First-principles data

Within r²SCAN, Ta₁₇Se₄S₃ in Pm, monoclinic is found to have a formation energy of -0.44 eV/atom.

MnIn₁₁W₁₂O₄₈ in Cmmm, orthorhombic was studied in r2SCAN+U, where its formation energy equals -2.08 eV/atom.

Be₄Nb₄N₇ in P6₃/m, hexagonal was studied in r²SCAN, where its formation energy equals -1.17 eV/atom.

rhodium trifluoride in R3̄c, rhombohedral was studied in r²SCAN, where its formation energy equals -1.81 eV/atom. When RhF3 (R-3c) is measured, the formation enthalpy is -143.6 kcal/mol (298 K).

alpha-molybdenum ditelluride was studied in r2SCAN+rVV10, where its formation energy equals -0.29 eV/atom. In experiments on MoTe2 (P21/m), the formation enthalpy is -84 kJ/mol (powder, 298.15 K, quoted from O'Hare and Hope).

CsCu₅AuP₂ in P4/nmm, tetragonal was studied in r²SCAN, where its formation energy equals -0.23 eV/atom.

Within HSE06+D3, HgCd(SH)SCl in P2₁/m, monoclinic is found to have a formation energy of -0.55 eV/atom.

Within r²SCAN, Y₄MgW₂O₁₂ in C2/m, monoclinic is found to have a formation energy of -3.22 eV/atom.

Within r²SCAN, Sn₃Ta₇O₂₀ in C2/c, monoclinic is found to have a formation energy of -2.72 eV/atom.

Within r²SCAN, La₂LuZr₄S₁₀ in C2/m, monoclinic is found to have a formation energy of -2.11 eV/atom.

Within r²SCAN, Ba₂CdHfO₅ in Pmm2, orthorhombic is found to have a formation energy of -2.88 eV/atom.

CeHf₇O₁₆ in P1̄, triclinic was studied in r²SCAN, where its formation energy equals -3.76 eV/atom.

Within r2SCAN+rVV10, MgBe₄Se₂S₃ in P3m1, trigonal is found to have a formation energy of -1.12 eV/atom.

Within r2SCAN+rVV10, In₂₃MoSe₃₀S₆ in Cm, monoclinic is found to have a formation energy of -0.62 eV/atom.

AgMgZnAlTe4 in I-4 was studied in r2SCAN+rVV10, where its formation energy equals -0.58 eV/atom.

dibarium nitride in P6₃mc, hexagonal was studied in r2SCAN+rVV10, where its formation energy equals -0.64 eV/atom.

Within r²SCAN, Ru₃Al in P6₃/mmc, hexagonal is found to have a formation energy of -0.11 eV/atom.

Within r²SCAN, Ni₃Pt₁₃Cu₂ in P3̄1m, trigonal is found to have a formation energy of -0.12 eV/atom.

NaMg₂Sc₂Zr₂N₃ in P3̄m1, trigonal was studied in r²SCAN, where its formation energy equals -1.21 eV/atom.

Within r²SCAN, ordered Ge₀.₅Si₀.₅B₃ in Imma, orthorhombic is found to have a formation energy of -0.03 eV/atom.

MnP2O7 in P21 was studied in r2SCAN+U, where its formation energy equals -2.24 eV/atom.

Sc₃Hf₂Ge₃ in P6₃/mcm, hexagonal was studied in r²SCAN, where its formation energy equals -0.81 eV/atom.

OsInGa in Fdd2, orthorhombic was studied in r2SCAN+rVV10, where its formation energy equals 0.11 eV/atom.

tungsten semicarbide in Pnnm, orthorhombic was studied in r²SCAN, where its formation energy equals 0.00 eV/atom. Measurements on W2C (P-3m1) find a formation enthalpy of -26.4 kJ/mol (298 K).